compound  symmetry  case  theory  theoretical bandgap [eV]  observed
ordered In0.25Al0.75N  Pm  biaxially strained by -2% in the (010) plane  DD-RSH-CAM  4.21  -
tetragonal TiSnO3  -  -  HSE06  2.07  TiSnO3 (R-3): band gap 1.82 eV (powder, diffuse reflectance)